1. LuZrZn$_{6}$ (P-6m2, hexagonal): r²SCAN+D3(BJ)-ATM formation energy -0.32 eV per atom
2. CaMnRhP$_{2}$ (I-4m2, tetragonal), +1% [100] uniaxial strain: MACE-MPA-0 (machine-learned potential) volume 15.7 Å³ per atom
3. Rb$_{2}$Ra$_{2}$S$_{2}$O (Cm, monoclinic): HSE06 hybrid DFT volume 38.9 Å³ per atom
4. monoclinic yttrium sesquioxide (C2/m, monoclinic), +2.25% [100] uniaxial strain: r2SCAN meta-GGA volume 13.9 Å³ per atom [expt.: unstrained Y2O3 (Ia-3): volume = 14.81 Å³/atom (diffraction)]
5. Mg$_{5}$ZnO$_{6}$ (P-6m2, hexagonal), ε$_{biax}$ = +1% in the (11-20) plane: PET-OMAD-S (machine-learned potential) mean lattice thermal conductivity at 300 K 21.31 W/(m K), lattice thermal conductivity across the c axis at 300 K 20.24 W/(m K), lattice thermal conductivity along the c axis at 300 K 23.45 W/(m K), mean lattice thermal conductivity at 300 K with a single isotope of each element 22.13 W/(m K)
6. Co$_{8}$Al$_{3}$C (P422, tetragonal), at the lattice parameters of W$_{8}$Al$_{3}$C: rSCAN net magnetic moment 1.10 μB per atom
7. ZnPt2Si2 (C2/m): MACE-MPA-0 (machine-learned potential) lowest optical phonon at the zone centre (negative if imaginary) 42.17 cm⁻¹
8. Bi$_{2}$GeO$_{5}$ (Cmc2$_{1}$, orthorhombic), ε$_{biax}$ = +2% in the (001) plane: r²SCAN+rVV10 energy relative to the unstrained cell 6.833 meV/atom, mean in-plane stress, positive in tension 3.666 GPa
9. ordered Zn$_{0.5}$Hg$_{0.5}$S (P-4m2, tetragonal): ωB97X (remark: doubtful: it includes the strain energy of another functional's geometry) energy of mixing from ZnS and HgS in the F-43m structure 18.14 meV/atom
10. Cs$_{2}$Ba$_{2}$BiSb (P-4m2, tetragonal): DFT (PBEsol) (remark: without LO-TO splitting) highest zone-center phonon frequency 101 cm⁻¹
11. davemaoite (monocalcium silicate) (Pm-3m, cubic): HSE06 hybrid DFT formation energy -2.91 eV per atom [expt.: CaSiO3 (pseudo-wollastonite): formation enthalpy = -1628.4 kJ/mol (298 K)]
12. ordered Cs$_{0.5}$K$_{0.5}$HI$_{2}$ (I422, tetragonal), at the lattice parameters of CsRbH$_{2}$I$_{4}$: SOGGA11-X calculated band gap 5.90 eV